Relaxed structures from a DFT study of Ge on Te's site in ZnTe (F-43m)

They can include metastable forms, forms that only their symmetry keeps from distorting, and reference structures, such as a clean host or a free molecule. Many lattices were held, and may come from another functional.

A supercell with the defect (1 Ge, 31 Te and 32 Zn atoms, charge -2), relaxed in r2SCAN:
64
Lattice="0 12.228 0 -12.228 0 0 0 0 12.228" pbc="T T T"
Zn -6.144 -0.001 0
Zn -6.125 6.102 0.023
Zn -0.001 6.083 -0.001
Zn -9.17 9.199 -0.001
Zn -3.047 9.179 0.023
Zn -12.062 0.166 0.171
Zn -9.341 2.888 0.17
Ge -10.701 1.526 1.531
Te -4.587 1.529 1.529
Te -7.656 4.573 1.509
Te -1.516 4.571 1.549
Te -10.7 7.641 1.529
Te -4.587 7.641 1.53
Te -7.655 10.71 1.549
Te -1.519 10.71 1.51
Zn -9.34 0.165 2.891
Zn -12.062 2.886 2.892
Zn -3.045 6.101 3.035
Zn -6.127 9.182 3.038
Zn -3.031 -0.001 3.058
Zn -6.144 3.059 3.059
Zn -9.17 6.084 3.06
Zn -0.002 9.198 3.058
Te -7.654 1.506 4.574
Te -1.518 1.546 4.575
Te -10.72 4.571 4.575
Te -4.582 4.583 4.585
Te -7.645 7.644 4.586
Te -1.527 7.637 4.584
Te -10.681 10.708 4.574
Te -4.589 10.7 4.585
Zn -6.126 0.02 6.104
Zn -3.046 3.034 6.103
Zn -9.168 3.056 6.085
Zn -12.208 6.101 6.103
Zn -6.118 6.108 6.11
Zn -9.194 9.181 6.104
Zn -3.051 9.175 6.109
Zn 0 12.224 6.085
Te -10.698 1.526 7.642
Te -4.586 1.527 7.644
Te -7.643 4.582 7.647
Te -1.527 4.582 7.64
Te -10.7 7.64 7.644
Te -4.585 7.642 7.643
Te -7.644 10.699 7.64
Te -1.526 10.7 7.646
Zn -3.046 0.019 9.182
Zn -6.125 3.034 9.184
Zn -0.001 3.055 9.2
Zn -9.191 6.101 9.184
Zn -3.052 6.107 9.177
Zn -12.207 9.18 9.183
Zn -6.118 9.175 9.177
Zn -9.17 12.224 9.201
Te -7.656 1.547 10.713
Te -1.517 1.506 10.712
Te -10.68 4.571 10.711
Te -4.59 4.583 10.702
Te -7.644 7.638 10.702
Te -1.527 7.644 10.702
Te -10.72 10.71 10.713
Te -4.583 10.7 10.703
Zn -3.029 3.058 12.226

A supercell with the defect (1 Ge, 107 Te and 108 Zn atoms, charge -2), relaxed in r2SCAN:
216
Lattice="0 18.342 0 -18.342 0 0 0 0 18.342" pbc="T T T"
Zn -6.1 0.007 0.007
Zn -9.187 3.048 0.011
Zn -12.245 6.097 0.03
Zn -6.113 6.111 -0.001
Zn -15.293 9.155 0.01
Zn -9.172 9.17 0.004
Zn -3.053 9.169 -0.001
Zn -18.335 12.242 0.006
Zn -12.231 12.23 -0.001
Zn -6.113 12.228 0.003
Zn -9.173 15.289 0
Zn -3.041 15.3 0.029
Zn -18.175 0.169 0.167
Zn -15.457 2.887 0.17
Ge -16.817 1.526 1.531
Te -10.722 1.528 1.528
Te -4.568 1.529 1.526
Te -13.771 4.572 1.509
Te -7.643 4.583 1.529
Te -1.519 4.574 1.548
Te -16.814 7.623 1.528
Te -10.695 7.647 1.53
Te -4.592 7.649 1.527
Te -13.759 10.7 1.529
Te -7.642 10.7 1.529
Te -1.525 10.7 1.528
Te -16.814 13.774 1.527
Te -10.694 13.751 1.528
Te -4.591 13.752 1.529
Te -13.769 16.824 1.548
Te -7.643 16.818 1.529
Te -1.516 16.826 1.506
Zn -15.453 0.169 2.888
Zn -18.174 2.891 2.888
Zn -9.189 0.01 3.049
Zn -6.1 3.049 3.048
Zn -3.043 6.099 3.028
Zn -18.333 9.156 3.048
Zn -15.293 12.243 3.049
Zn -12.245 15.299 3.029
Zn -12.272 3.064 3.064
Zn -15.279 6.071 3.064
Zn -9.173 6.11 3.06
Zn -12.231 9.168 3.06
Zn -6.114 9.171 3.056
Zn -9.171 12.229 3.056
Zn -3.053 12.231 3.058
Zn -6.112 15.289 3.058
Zn -0.006 15.327 3.062
Zn -3.014 18.338 3.062
Te -13.768 1.508 4.575
Te -7.643 1.529 4.582
Te -1.515 1.551 4.572
Te -16.833 4.574 4.575
Te -10.7 4.585 4.585
Te -4.579 4.584 4.583
Te -13.757 7.642 4.585
Te -7.64 7.643 4.587
Te -1.528 7.637 4.582
Te -16.813 10.7 4.582
Te -10.699 10.702 4.587
Te -4.585 10.699 4.587
Te -13.759 13.763 4.584
Te -7.644 13.758 4.587
Te -1.526 13.758 4.584
Te -16.792 16.826 4.571
Te -10.708 16.815 4.583
Te -4.584 16.816 4.583
Zn -12.245 0.027 6.1
Zn -6.111 -0.001 6.11
Zn -3.042 3.028 6.097
Zn -15.279 3.062 6.073
Zn -9.172 3.058 6.111
Zn -18.316 6.1 6.096
Zn -12.23 6.111 6.112
Zn -6.104 6.105 6.105
Zn -15.283 9.169 6.111
Zn -9.171 9.171 6.113
Zn -3.048 9.163 6.105
Zn -12.237 12.238 6.106
Zn -6.112 12.23 6.112
Zn 0 12.231 6.11
Zn -15.315 15.301 6.098
Zn -9.18 15.295 6.105
Zn -3.054 15.288 6.111
Zn -0.006 18.335 6.069
Te -16.813 1.528 7.623
Te -10.694 1.53 7.648
Te -4.59 1.528 7.647
Te -13.757 4.585 7.643
Te -7.64 4.588 7.642
Te -1.526 4.584 7.634
Te -16.812 7.648 7.647
Te -10.697 7.644 7.644
Te -4.583 7.641 7.64
Te -13.754 10.702 7.642
Te -7.641 10.7 7.643
Te -1.529 10.698 7.642
Te -16.814 13.751 7.648
Te -10.7 13.759 7.641
Te -4.585 13.757 7.643
Te -13.759 16.815 7.636
Te -7.644 16.813 7.642
Te -1.526 16.815 7.641
Zn -15.293 0.009 9.157
Zn -9.171 0.002 9.171
Zn -3.052 -0.001 9.168
Zn -18.333 3.05 9.154
Zn -12.231 3.059 9.17
Zn -6.113 3.055 9.171
Zn -15.284 6.111 9.169
Zn -9.171 6.112 9.171
Zn -3.047 6.105 9.161
Zn -18.339 9.17 9.171
Zn -12.229 9.17 9.171
Zn -6.11 9.169 9.169
Zn -15.286 12.228 9.171
Zn -9.173 12.231 9.169
Zn -3.054 12.229 9.169
Zn -12.236 15.295 9.163
Zn -6.113 15.288 9.169
Zn 0 15.289 9.168
Te -13.759 1.529 10.7
Te -7.642 1.53 10.699
Te -1.525 1.53 10.698
Te -16.813 4.582 10.7
Te -10.699 4.588 10.702
Te -4.585 4.588 10.697
Te -13.754 7.642 10.702
Te -7.642 7.644 10.7
Te -1.529 7.642 10.697
Te -16.812 10.699 10.699
Te -10.698 10.7 10.7
Te -4.585 10.7 10.699
Te -13.754 13.757 10.697
Te -7.641 13.757 10.699
Te -1.529 13.757 10.7
Te -16.813 16.817 10.699
Te -10.699 16.813 10.697
Te -4.585 16.813 10.7
Zn -18.336 0.006 12.242
Zn -12.231 -0.001 12.231
Zn -6.113 0.002 12.228
Zn -15.293 3.048 12.245
Zn -9.171 3.055 12.229
Zn -3.053 3.058 12.23
Zn -12.238 6.103 12.239
Zn -6.113 6.112 12.229
Zn -0.001 6.11 12.231
Zn -15.286 9.17 12.23
Zn -9.174 9.168 12.232
Zn -3.054 9.17 12.229
Zn -18.339 12.228 12.228
Zn -12.23 12.229 12.23
Zn -6.112 12.23 12.23
Zn -15.283 15.288 12.23
Zn -9.172 15.287 12.229
Zn -3.05 15.292 12.234
Te -16.815 1.527 13.775
Te -10.694 1.527 13.752
Te -4.591 1.53 13.75
Te -13.759 4.583 13.765
Te -7.645 4.588 13.757
Te -1.528 4.585 13.756
Te -16.814 7.647 13.752
Te -10.701 7.64 13.759
Te -4.586 7.645 13.755
Te -13.754 10.697 13.757
Te -7.642 10.7 13.756
Te -1.529 10.701 13.756
Te -16.812 13.751 13.751
Te -10.697 13.756 13.755
Te -4.584 13.758 13.757
Te -13.756 16.814 13.756
Te -7.64 16.813 13.756
Te -1.528 16.814 13.762
Zn -9.173 -0.002 15.289
Zn -3.044 0.027 15.299
Zn -12.244 3.027 15.302
Zn -6.113 3.058 15.288
Zn -0.007 3.061 15.327
Zn -15.315 6.097 15.303
Zn -9.181 6.104 15.296
Zn -3.055 6.112 15.287
Zn -12.237 9.161 15.296
Zn -6.113 9.17 15.288
Zn -0.001 9.168 15.289
Zn -15.283 12.229 15.289
Zn -9.172 12.228 15.288
Zn -3.05 12.235 15.292
Zn -18.315 15.299 15.3
Zn -12.23 15.287 15.288
Zn -6.107 15.292 15.292
Zn -15.279 18.334 15.327
Te -13.772 1.548 16.826
Te -7.643 1.529 16.817
Te -1.519 1.508 16.824
Te -16.796 4.571 16.826
Te -10.707 4.582 16.817
Te -4.586 4.586 16.813
Te -13.759 7.634 16.817
Te -7.645 7.643 16.812
Te -1.528 7.643 16.814
Te -16.813 10.699 16.817
Te -10.699 10.697 16.813
Te -4.586 10.702 16.812
Te -13.757 13.756 16.814
Te -7.641 13.756 16.812
Te -1.528 13.762 16.813
Te -16.835 16.824 16.824
Te -10.7 16.814 16.814
Te -4.579 16.814 16.814
Zn -3.017 3.064 18.334
Zn -0.008 6.07 18.336
Zn -15.28 15.326 18.335
Zn -12.275 18.335 18.334

A supercell with the defect (1 Ge, 31 Te and 32 Zn atoms, charge -2), relaxed in HSE06 with r2SCAN's correction to the forces for the k-mesh:
64
Lattice="0 12.2754 0 -12.2754 0 0 0 0 12.2754" pbc="T T T"
Zn -3.042 3.07 -0.001
Zn -6.15 6.126 0.022
Zn -9.206 9.233 0
Zn -3.06 9.216 0.022
Zn -6.167 12.273 -0.001
Zn -12.112 0.163 0.168
Zn -9.375 2.901 0.168
Ge -10.74 1.535 1.535
Te -4.601 1.536 1.532
Te -7.679 4.597 1.514
Te -10.74 7.674 1.532
Te -4.602 7.674 1.533
Te -1.526 10.75 1.516
Te -1.523 4.596 1.551
Te -7.679 10.752 1.551
Zn -9.374 0.162 2.907
Zn -12.113 2.901 2.906
Zn -3.06 6.125 3.048
Zn -6.15 9.216 3.049
Zn -6.168 3.069 3.071
Zn -9.207 6.108 3.071
Zn -0.005 9.231 3.073
Zn -3.044 12.272 3.073
Te -7.679 1.517 4.592
Te -1.525 1.553 4.594
Te -10.758 4.596 4.593
Te -4.598 4.603 4.6
Te -7.672 7.677 4.6
Te -1.533 7.668 4.601
Te -10.723 10.749 4.594
Te -4.607 10.743 4.601
Zn -6.151 0.019 6.129
Zn -3.06 3.047 6.128
Zn -9.206 3.069 6.111
Zn -12.256 6.125 6.129
Zn -6.145 6.13 6.132
Zn -9.228 9.215 6.129
Zn -3.066 9.21 6.134
Zn -0.004 12.271 6.113
Te -10.74 1.536 7.67
Te -4.602 1.535 7.67
Te -7.672 4.604 7.673
Te -1.532 4.603 7.667
Te -10.74 7.674 7.67
Te -4.603 7.673 7.67
Te -7.672 10.744 7.667
Te -1.533 10.743 7.675
Zn -3.06 0.02 9.219
Zn -6.149 3.047 9.218
Zn -0.003 3.069 9.236
Zn -9.228 6.126 9.218
Zn -3.065 6.131 9.213
Zn -12.255 9.216 9.219
Zn -6.145 9.211 9.213
Zn -9.206 12.273 9.237
Te -1.523 1.517 10.749
Te -7.678 1.555 10.747
Te -10.72 4.597 10.747
Te -4.605 4.604 10.74
Te -7.672 7.67 10.74
Te -1.532 7.678 10.74
Te -4.598 10.744 10.74
Te -10.758 10.752 10.749
Zn -0.003 6.109 12.274

A supercell with the defect (1 Ge, 31 Te and 32 Zn atoms, charge -2), relaxed in PBEsol with r2SCAN's correction to the forces for the k-mesh:
64
Lattice="0 12.1413 0 -12.1413 0 0 0 0 12.1413" pbc="T T T"
Zn -3.011 3.035 0.001
Zn -0.005 6.041 0
Zn -6.084 6.057 0.024
Zn -9.106 9.13 0.001
Zn -3.027 9.115 0.023
Zn -6.101 12.137 0
Zn -11.984 0.157 0.154
Zn -9.269 2.873 0.163
Ge -10.625 1.515 1.52
Te -4.552 1.519 1.516
Te -7.603 4.538 1.493
Te -1.503 4.542 1.539
Te -10.623 7.589 1.516
Te -4.551 7.59 1.515
Te -7.6 10.638 1.54
Te -1.499 10.642 1.49
Zn -9.26 0.157 2.88
Zn -11.984 2.881 2.879
Zn -6.101 3.034 3.039
Zn -9.107 6.041 3.039
Zn -3.029 6.06 3.018
Zn -6.081 9.113 3.018
Zn -0.002 9.133 3.037
Zn -3.007 12.14 3.037
Te -7.6 1.496 4.539
Te -1.499 1.545 4.534
Te -10.645 4.541 4.539
Te -4.549 4.552 4.549
Te -7.589 7.593 4.549
Te -1.513 7.588 4.548
Te -10.596 10.641 4.534
Te -4.552 10.629 4.547
Zn -9.107 3.034 6.046
Zn -0.002 12.139 6.042
Zn -6.081 0.017 6.063
Zn -3.027 3.012 6.061
Zn -12.125 6.061 6.064
Zn -6.079 6.063 6.067
Zn -9.129 9.114 6.062
Zn -3.031 9.11 6.066
Te -10.622 1.519 7.587
Te -4.551 1.52 7.586
Te -7.589 4.552 7.591
Te -1.514 4.552 7.583
Te -10.621 7.59 7.586
Te -4.551 7.59 7.585
Te -7.589 10.627 7.583
Te -1.512 10.629 7.588
Zn -3.028 0.018 9.116
Zn -6.084 3.011 9.119
Zn -0.004 3.035 9.136
Zn -9.13 6.057 9.119
Zn -3.033 6.063 9.113
Zn -12.124 9.114 9.116
Zn -6.079 9.109 9.113
Zn -9.107 12.137 9.136
Te -7.603 1.542 10.638
Te -1.504 1.496 10.636
Te -10.6 4.539 10.638
Te -4.556 4.552 10.624
Te -7.589 7.585 10.624
Te -1.514 7.594 10.623
Te -10.645 10.638 10.636
Te -4.548 10.627 10.623
